Simulation summary

crystal	space group	theory	remark	bulk modulus B_0 [GPa]	observed
MgZnCdO3	Cm	SevenNet-l3i5 (machine-learned potential)	-	111	-
HfVO4	Pmc2_1	MACE-MPA-0 (machine-learned potential)	-	112	-
MgTa2O6 (magnesium ditantalate)	Amm2	GGA-PBEsol	-	60	MgTa2O6 (P42/mnm): bulk modulus = 205.8 GPa (powder, high-pressure synchrotron X-ray diffraction)
Ti2ZrCN2	I4/mmm	PET-OMAD-S (machine-learned potential)	-	246	-
SrSnO2	P21/c	SevenNet-l3i5+D3(BJ) (machine-learned potential)	-	51	-
SnSeS	Imma	GGA-PBE	-	34	-
diamond cubic elemental silicon	-	GFN1-xTB (tight binding)	-	84	bulk modulus = 97.7 GPa
Sc4AlInN6	C2	GGA-PBE	-	195	-
MgSn3O4	Amm2	rVV10	-	34	-
WMoSi4	C2/m	MACE-MPA-0 (machine-learned potential)	-	278	-
Sn2Si5C	P-42m	PET-OMat-S (machine-learned potential)	-	80	-
cubic perovskite strontium zirconium trioxide	-	GGA-PBE	-	154	SrZrO3 (Pnma): bulk modulus = 157 GPa (powder, quoted from McKnight et al. and Knight and Bull)
Ge4TeSe3	R3m	DFT-LDA	-	50	Ge4TeSe3 (alloy, P63mc): bulk modulus = 20 GPa (synchrotron powder XRD in a diamond anvil cell)
HfZrW2O10	P1	CHGNet 0.3.0+D3(BJ) (machine-learned potential)	-	93	-
Ga2Al2SbAs3	R3m	PET-MAD-S 1.6 (machine-learned potential)	doubtful: the cell is unstable against strain in DFT	62	-
FeCoB2	I-4m2	MACE-MPA-0 (machine-learned potential)	-	242	-
Y2PS	P4/mmm	AM05	-	97	-
Mg3ZnCd2Te6	Cm	PET-OMat-S (machine-learned potential)	-	35	-
Bi4SSeTe4	C2/m	PET-OMAD-S+D3(BJ) (machine-learned potential)	-	44	-
half-Heusler lithium zinc phosphide	-	r2SCAN meta-GGA	-	69	-
Cd4Hg4SSeTe6	Pmm2	MACE-MPA-0+D3(BJ) (machine-learned potential)	-	41	-
AgInTe2 (silver indium ditelluride)	P-4m2	MACE-MPA-0 (machine-learned potential)	-	35	AgInTe2 (I-42d): bulk modulus = 34.01 GPa (powder)
InGa3Al3P7	Cm	GFN1-xTB (tight binding)	-	71	-
CuGaS2 (copper thiogallate)	P3m1	SevenNet-0 (machine-learned potential)	-	65	CuGaS2 (gallite, I-42d): bulk modulus = 96 GPa (isothermal, static compression)
La2GaAlO6	R-3	MACE-MPA-0 (machine-learned potential)	doubtful: the cell is unstable against strain in DFT	180	-
Ga5AsSb4	I-4m2	GGA-PBE	-	48	-
spinel dizinc stannate	-	MACE-MPA-0 (machine-learned potential)	-	153	bulk modulus = 150 GPa (inverse cubic spinel, 300 K, high-pressure synchrotron powder XRD)
ZrMo2N3	Cmc2_1	MACE-MPA-0 (machine-learned potential)	-	283	-
CoNiGeSi	P2_1	PET-OMat-S (machine-learned potential)	-	173	-
CsRbPdCl6	F-43m	MACE-MPA-0 (machine-learned potential)	-	9	-
In5Ga3N8	P-4	MACE-MPA-0 (machine-learned potential)	-	128	-
Ti3WCu4	I4mm	PET-MAD-S 1.6 (machine-learned potential)	-	151	-